Computed values

- Zr2C (space group R-3m), in the Ti2C lattice: DFT (PBEsol) density of states within about 0.2 eV of the Fermi level 0.355 states/eV per atom, mean Fermi velocity 4.519 10⁵ m/s
- NaFe2S4 (space group P2/m): DFT (PBE) mean distance from the Fe site to its 6 nearest neighbours 2.289 Å
- Mg3CdO4 (space group Pm-3m), +2% biaxial strain in the (001) plane: DFT (PBE) volume 11.2 Å³ per atom
- BeZn3Se4 (space group P3m1): DFT (PBEsol) (remark: without LO-TO splitting) highest zone-center phonon frequency 512 cm⁻¹
- Ta2Nb2CN3 (space group P3m1): optB88-vdW (remark: doubtful: it includes the strain energy of another functional's geometry) formation energy -1.09 eV per atom
- Pd4SiGe3 (space group Pm), at 5 gigapascals: DFT (PBEsol) density of states within about 0.2 eV of the Fermi level 0.238 states/eV per atom
- TaNbN2 (space group P-6), -1.5% (0001) biaxial strain: PET-MAD-S 1.6 (machine-learned potential) energy relative to the unstrained cell 10.32 meV/atom, mean in-plane stress, positive in tension -9.710 GPa
- Hf2ZrTi2N5 (space group Imm2), +2% (001) biaxial strain: vdW-DF-cx density of states within about 0.2 eV of the Fermi level 0.374 states/eV per atom, energy relative to the unstrained cell 13.90 meV/atom, mean in-plane stress, positive in tension 9.888 GPa
- 2H-SiC (space group P6_3mc): Tersoff (force field) volume 10.1 Å³ per atom [observed: volume 10.34 Å³/atom (diffraction)]
- CoNiBr4, two-dimensional crystal: r2SCAN meta-GGA largest spin moment on one atom 2.588 μB
- NiSi (space group Pmmn), under uniaxial strain of +1.2% in the [010] direction: DFT (PBEsol) volume 11.3 Å³ per atom [observed: unstrained NiSi (Pnma): volume 12.15 Å³/atom (diffraction)]
- Rb3TaO8 (space group I-42m), under uniaxial strain of +2.4% in the [100] direction: r2SCAN meta-GGA theoretical band gap 3.79 eV
- Ta2Ag (space group P-3m1): DFT (PBE) formation energy 0.39 eV per atom
- Ag2O3 (space group Fdd2), -1.5% uniaxial strain along [001]: DFT (PBEsol) theoretical smallest direct gap 0.596 eV
- periclase (MgO), at 20 gigapascals: GW (G0W0@PBE) theoretical smallest direct gap 8.421 eV [observed: MgO (rock-salt, Fm-3m) at ambient pressure: band gap 7.8 eV (approximate)]
- Pb3S2Se (space group P-3m1): DFT (PBEsol) formation energy -0.55 eV per atom
- Ba2ZrTiO6 (space group Fm-3m): DFT (PBE) (remark: doubtful: it includes the strain energy of another functional's geometry) energy relative to the P4/mmm structure -14.32 meV/atom
- IrCo3Si4 (space group R3), under uniaxial strain of -1% in the [0001] direction: r2SCAN meta-GGA volume 11.3 Å³ per atom
- Ba2BiTaO6 (space group I4/m), under uniaxial strain of +1.2% in the [001] direction: DFT (PBE) theoretical smallest direct gap 2.627 eV [observed: Ba2BiTaO6 (R-3): band gap 3.2 eV (film, 40 nm, optical absorption)]
- aleksite (PbBi2S2Te2): rVV10 formation energy -0.44 eV per atom
- Ru2CoNiGe4 (space group R-3m): SevenNet-0 (machine-learned potential) (remark: doubtful: it relaxed to a cell whose proportions differ from the given one's by over 8%) lowest optical phonon at the zone centre (negative if imaginary) -87.23 cm⁻¹
- AlB3N4 (space group Pm), +1% uniaxial strain along [100]: GLLB-SC mean electron effective mass 0.77 electron masses
- ScAlN2 (space group C2/m), +3% (001) biaxial strain: GW (G0W0@PBE) theoretical smallest direct gap 2.762 eV
- AgFeF4 (space group Cmmm): MACE-MPA-0 (machine-learned potential) shear modulus (Hill average) 8.26 GPa, Young's modulus (Hill average) 23.51 GPa, Poisson's ratio (Hill average) 0.424, longitudinal speed of sound in a polycrystal 3.802 km/s, transverse speed of sound in a polycrystal 1.383 km/s, elastic Debye temperature 188.1 K